Computed values

HSE06@PBE gives SnO2 in P6_222, No. 180 a calculated E_g of 3.7 eV. In the lab, SnO2 (tetragonal, P42/mnm) shows a band gap of 3.6 eV.
B3LYP gives KAg3Se2 in C2/m a calculated E_g of 1.2 eV. Measurements on KAg3Se2 (C2/m) find a band gap of 1.0 eV (powder, UV-vis spectroscopy).
PBEsol gives WTiO4 in Cmmm (+2.4% uniaxial strain along [010], other dimensions held) a calculated E_g of 0.0 eV.
PBEsol predicts that LuSc3Ga2Al2O12 in R3 (-1.2% uniaxial strain along [0001]) has a calculated E_g of 4.3 eV.